DFT results

NdTlS2 (space group R-3m), Bi substituting for Nd, 1 in 7; PBEsol (remark: doubtful: the cells may be in different spin or electronic states, so their differences needn't come from the stated change); lattice constant a 4.104 Å; lattice constant c 21.78 Å; mean distance from the doped site to its 6 nearest neighbours 2.823 Å; change in volume per atom 0.512 %
bridgmanite (MgSiO3) (space group Pnma); PBEsol; lattice constant a 4.944 Å; lattice constant b 6.917 Å; lattice constant c 4.789 Å; vs lab value: a = 4.929 Å (single crystal, single-crystal XRD, on the paper's own axes)